First-principles data

## Sn2NiCoIn2 (R3m), (11-20) in-plane biaxial strain of -0.8%
PET-MAD-S 1.6 (machine-learned potential) results
average volume per atom: 19 Å3/atom

## LaRbSe2 (R-3m)
PET-OMAD-S (machine-learned potential) results
average volume per atom: 33 Å3/atom
measured: volume 33.60 Å³/atom (153 K, diffraction)

## AuNi2Pd9 (P4/mmm), at p = 9 GPa
DFT (r2SCAN) results
remark: doubtful
average volume per atom: 14 Å3/atom

## Al5TaTi4 (P4/mmm), (001) in-plane biaxial strain of +0.8%
EAM (force field) results
average volume per atom: 18 Å3/atom

## Cd6S3SeTe2 (Cm)
PET-MAD-S 1.6 (machine-learned potential) results
average volume per atom: 29 Å3/atom

## CoCl3 (R-3)
rev-vdW-DF2 results
average volume per atom: 20 Å3/atom

## C6HBr2N3O6 (C2)
HSE06+D3(BJ) results
average volume per atom: 14 Å3/atom
measured: volume 14.61 Å³/atom (296 K, diffraction)

## CuPS3 (P42/mnm)
DFT-PBEsol results
average volume per atom: 20 Å3/atom

## IrRu9 (P-6m2)
DFT-PBEsol results
average volume per atom: 13 Å3/atom

## TaNb11 (Cmmm), at p = 9 GPa
GFN1-xTB (tight binding) results
average volume per atom: 18 Å3/atom

## Ga2TeS (P-3m1), +1.6% strain applied along the [1-100] axis
MACE-MPA-0+D3(BJ) (machine-learned potential) results
average volume per atom: 26 Å3/atom

## SnFe2BaO6 (P4/mmm)
DFT (r2SCAN) results
average volume per atom: 12 Å3/atom

## PbSi7C3Ge5 (R3m), at p = 12 GPa
DFT-PBEsol results
average volume per atom: 16 Å3/atom

## HgGeBi2 (I-42d), -0.8% strain applied along the [110] axis
DFT (r2SCAN) results
average volume per atom: 35 Å3/atom

## Pt3RuSr2Si4 (P-4m2)
hybrid DFT (HSE06) results
average volume per atom: 18 Å3/atom

## CaTaNO2 (P4mm)
DFT-PBEsol results
average volume per atom: 13 Å3/atom

## Ni3CoHf4Si4 (Pmm2)
DFT-PBEsol results
average volume per atom: 16 Å3/atom

## AlTi4N3 (P6_3/mmc), (0001) in-plane biaxial strain of -1.2%
GFN1-xTB (tight binding) results
average volume per atom: 10 Å3/atom
measured: unstrained AlTi4N3 (P63/mmc): volume 11.33 Å³/atom (diffraction)

## Ga3Ni4Mg (R-3m), at p = 8 GPa
DFT-PBEsol results
average volume per atom: 12 Å3/atom

## MoFe3 (Pm-3n)
DFT (r2SCAN) results
remark: doubtful
average volume per atom: 13 Å3/atom

## HgAg2Yb3Ge3 (Ima2)
DFT-PBEsol results
average volume per atom: 20 Å3/atom

## Ga3Y (Pm-3m)
MACE-MPA-0 (machine-learned potential) results
average volume per atom: 20 Å3/atom

## chalcopyrite TlCuTe2
DFT (r2SCAN) results
average volume per atom: 31 Å3/atom

## Y4N3 (R-3m)
DFT-PBEsol results
average volume per atom: 17 Å3/atom